According to PBEsol, SrB2S4 (R-3, #148) (biaxial ε∥ = +3%, (0001) plane) has a directional harmonic mean hole mass ⟨1/mh*⟩⁻¹ of 1.516 m₀, an energy relative to the unstrained structure of 10.59 meV atom⁻¹ and an avg. in-plane stress (+ = tension) of 2.665 GPa. According to TASK, Sr3Pb5O8 (I4mm, #107) (remark: doubtful) has a directional harmonic mean hole mass ⟨1/mh*⟩⁻¹ of 1.989 m₀. At the LDA level, BaSr3SeTe3 (Amm2, #38) (biaxial ε∥ = -1%, (010) plane) shows a directional harmonic mean hole mass ⟨1/mh*⟩⁻¹ of 0.377 m₀. According to r2SCAN+D4, C13H12N2O2 (P-1, #2) (remark: doubtful) has a directional harmonic mean hole mass ⟨1/mh*⟩⁻¹ of 4.328 m₀. According to r2SCAN, Sr2Ta2O7 (strontium pyrotantalate) (Cmc2_1, #36) (uniaxial [010] strain of +1.5%) (remark: doubtful) has a directional harmonic mean hole mass ⟨1/mh*⟩⁻¹ of 1.966 m₀. At the mTASK level, AgGaSe2 (Ibam) shows a directional harmonic mean hole mass ⟨1/mh*⟩⁻¹ of 0.779 m₀. At the GLLB-SC level, wurtzite CdTe (P63mc) (+1.6% biaxial strain in the (10-10) plane) shows a directional harmonic mean hole mass ⟨1/mh*⟩⁻¹ of 0.230 m₀. Experimentally, unstrained CdTe (F-43m) has a hole mass of 0.72 mₑ (of the heavy hole). According to OFR2, Ca2ScBiSn2O9 (Cmmm) (remark: doubtful) has a directional harmonic mean hole mass ⟨1/mh*⟩⁻¹ of 1.317 m₀. According to r2SCAN, Al2SnS (I-42d, #122) has a directional harmonic mean hole mass ⟨1/mh*⟩⁻¹ of 1.181 m₀, a G_VRH of 29.74 GPa, an E_VRH of 76.07 GPa, an elastic stiffness coefficient c11 of 79.80 GPa and an elastic stiffness coefficient c12 of 48.55 GPa. At the rev-vdW-DF2 level, HfZr2S5Te (P1, #1) (biaxial ε∥ = +1%, (001) plane) shows a directional harmonic mean hole mass ⟨1/mh*⟩⁻¹ of 0.711 m₀, an energy relative to the unstrained structure of 1.910 meV atom⁻¹ and an avg. in-plane stress (+ = tension) of 1.337 GPa. At the GLLB-SC level, MgCdZnSe3 (P6_3mc, #186) shows a directional harmonic mean hole mass ⟨1/mh*⟩⁻¹ of 0.539 m₀. According to r2SCAN+D3(BJ), tetradymite-type Bi2Se2Te (uniaxial [0001] strain of +3.6%) (remark: doubtful: two programs disagree under rev-vdW-DF2) has a directional harmonic mean hole mass ⟨1/mh*⟩⁻¹ of 0.597 m₀. According to r2SCAN, Pb2BiNbO6 (C2/m, #12) has a directional harmonic mean hole mass ⟨1/mh*⟩⁻¹ of 0.488 m₀. At the LDA level, demicheleite-(Br) (bismuth sulfobromide) (Pnma, #62) (+3.6% biaxial strain parallel to (010), zero out-of-plane strain) (remark: doubtful) shows a directional harmonic mean hole mass ⟨1/mh*⟩⁻¹ of 1.567 m₀. According to r2SCAN, double perovskite Ca2LaNbO6 (uniaxial [001] strain of +0.5%) has a directional harmonic mean hole mass ⟨1/mh*⟩⁻¹ of 3.243 m₀, an energy relative to the unstrained structure of 0.098 meV atom⁻¹ and a σ (uniaxial, tension positive) of 0.594 GPa. According to PBEsol, AgAlGeO4 (I-4) (I-4 order with 33% unlike pairs) has a directional harmonic mean hole mass ⟨1/mh*⟩⁻¹ of 4.066 m₀ and an energy difference ΔE with respect to the I-4 arrangement having 100% dissimilar-atom pairs of 46.04 meV atom⁻¹.